First-principles data

We ran WC on WRu3 in Pm-3m, cubic (remark: doubtful: it includes the strain energy of another functional's geometry) and found that its energy relative to the P63/mmc structure is 40.55 meV/atom.

We ran PET-MAD-S 1.6 (machine-learned potential) on Ta5NbCd3Ag in Amm2, orthorhombic and found that its transverse speed of sound in a polycrystal is 2.031 km/s and its elastic Debye temperature is 255.7 K.

When MgCdGe2P4 in I-4 is calculated with GGA-PBEsol, the elastic Debye temperature is 350.8 K.

We ran HSE on In2GaNAs2 in P3m1, trigonal and found that its energy of formation is -0.11 eV per atom.

We ran r2SCAN+SOC on Cd5Se4Te in I4/mmm and found that its density of states within about 0.2 eV of the Fermi level is 0.129 states/eV per atom.

We ran GFN1-xTB (tight binding) on InGaAl3P5 in Imm2, orthorhombic ((001)-plane biaxial strain: +1%) and found that its volume is 22.7 Å³ per atom.

When Ba2InO3Cl in P4/nmm, tetragonal is calculated with WC, the calculated smallest direct gap is 2.420 eV.

We ran GGA-PBEsol on Li3PSe4 in P-43m and found that its calculated band gap is 2.00 eV.

We ran r2SCAN+D3(BJ) on HfMoS3Te in P3m1, trigonal (pressurized to 1 GPa) and found that its calculated band gap is 0.00 eV.

We ran GGA-PBEsol on TiMoCu in P4/nmm, tetragonal and found that its density of states within about 0.2 eV of the Fermi level is 0.523 states/eV per atom, its shear modulus (Hill average) is 85.81 GPa, its Young's modulus (Hill average) is 223.4 GPa, its elastic constant C11 is 306.9 GPa, its elastic constant C12 is 145.6 GPa and its elastic constant C13 is 119.5 GPa.

We ran rev-vdW-DF2 on Mg3Hf3NiPd5 in Cmm2, orthorhombic (pressurized to 4 GPa) and found that its density of states within about 0.4 eV of the Fermi level is 0.589 states/eV per atom.

We ran r²SCAN on NbRhNi4 in F-43m and found that its density of states within about 0.4 eV of the Fermi level is 1.086 states/eV per atom.

We ran GGA-PBEsol on CaAg2Ge in R-3m, rhombohedral and found that its density of states within about 0.2 eV of the Fermi level is 0.286 states/eV per atom, its mean Fermi velocity is 7.235 10⁵ m/s, its shear modulus (Hill average) is 19.48 GPa, its Young's modulus (Hill average) is 50.75 GPa, its elastic constant C11 is 121.1 GPa and its elastic constant C12 is 50.73 GPa.

When TaRhNiMn in I-4m2, tetragonal is calculated with PBEsol+SOC (remark: not the ground state), the density of states within about 0.2 eV of the Fermi level is 0.772 states/eV per atom, the largest spin moment on one atom is 3.000 μB and the largest orbital moment on one atom, in size is 0.025 μB.

When ScTiW4 in F-43m, cubic is calculated with PET-OMAD-S (machine-learned potential), the volume is 17.4 Å³ per atom.

We ran r²SCAN on YInSi2O7 in C2, monoclinic and found that its mean electron mass is 0.48 electron masses.

When Mn2FeIn in F-43m, cubic is calculated with mBEEF (remark: not the ground state), the density of states within about 0.2 eV of the Fermi level is 0.971 states/eV per atom, the mean Fermi velocity is 3.048 10⁵ m/s, the spin polarisation near the Fermi level is -67.38 % and the largest spin moment on one atom is 3.914 μB.

When indium monotelluride-II (uniaxial [111] strain of -3%, laterally clamped) is calculated with N12, the calculated band gap is 0.00 eV. In the lab, unstrained InTe (I4/mcm) shows a band gap of 0.22 eV (polycrystal, optical absorption).

We ran GGA-PBEsol on TiRu3B in Pm-3m, cubic and found that its density of states within about 0.2 eV of the Fermi level is 0.593 states/eV per atom, its shear modulus (Hill average) is 159.8 GPa, its Young's modulus (Hill average) is 398.8 GPa, its elastic constant C11 is 543.0 GPa, its elastic constant C12 is 124.1 GPa and its elastic constant C44 is 133.2 GPa.

We ran PET-OMAD-S+D3(BJ) (machine-learned potential) on BaSr2CaS4 in Cmmm and found that its shear modulus (Hill average) is 32.81 GPa, its Young's modulus (Hill average) is 81.98 GPa, its highest zone-centre vibration of the computed cell is 255.3 cm⁻¹, its energy of mixing from BaSr3S4 and BaCa3S4 in the Cmmm structure is -8.262 meV/atom, its Poisson's ratio (Hill average) is 0.249 and its longitudinal speed of sound in a polycrystal is 5.034 km/s.

We ran HISS on B4P2BiSb in P-4m2 and found that its calculated band gap is 1.09 eV.

We ran DFT-LDA on Pb4ZnS4Se in R3m, rhombohedral and found that its calculated band gap is 0.54 eV.

We ran optB88-vdW on AlGe in Cm, monoclinic and found that its density of states within about 0.2 eV of the Fermi level is 0.213 states/eV per atom and its mean Fermi velocity is 10.04 10⁵ m/s.

We ran WC on scandium monogermanide (ScGe) in Cmcm, orthorhombic (under +3% shear between [001] and [100]) and found that its density of states within about 0.2 eV of the Fermi level is 0.519 states/eV per atom and its mean Fermi velocity is 4.344 10⁵ m/s.

When ZrTa2Nb2 in C2/m, monoclinic is calculated with r2SCAN+SOC, the density of states within about 0.2 eV of the Fermi level is 1.450 states/eV per atom.

When HfAuAl in F-43m, cubic is calculated with GGA-PBEsol, the mean electron mass is 0.31 electron masses.

We ran r²SCAN on Mg3ZnO4 in Imm2, orthorhombic (remark: doubtful: two programs disagree under PBEsol) and found that its mean lattice thermal conductivity at 300 K is 24.80 W/(m K) and its mean lattice thermal conductivity at 300 K with a single isotope of each element is 25.66 W/(m K).

We ran optB88-vdW on NbRuIrCo in Pmmm and found that its energy of formation is -0.35 eV per atom.

We ran SCAN on Cs2H2FCl3 in Fmm2, orthorhombic (-2.4% uniaxial strain parallel to [100]) and found that its calculated smallest direct gap is 5.507 eV.

We ran AM05+SOC on CaGa3Al in I4mm, tetragonal (lattice fixed to that of BaGa3Al) and found that its density of states within about 0.2 eV of the Fermi level is 0.306 states/eV per atom.

We ran PET-OMat-S (machine-learned potential) on Rb2Na2ZrS3Se in P1, triclinic and found that its energy of formation is -1.33 eV per atom.

We ran PET-OMat-S (machine-learned potential) on MgCd2Zn2Te5 in Imm2 and found that its lowest optical phonon at the zone centre (negative if imaginary) is 31.15 cm⁻¹, its mean lattice thermal conductivity at 300 K is 4.412 W/(m K) and its mean lattice thermal conductivity at 300 K with a single isotope of each element is 4.502 W/(m K).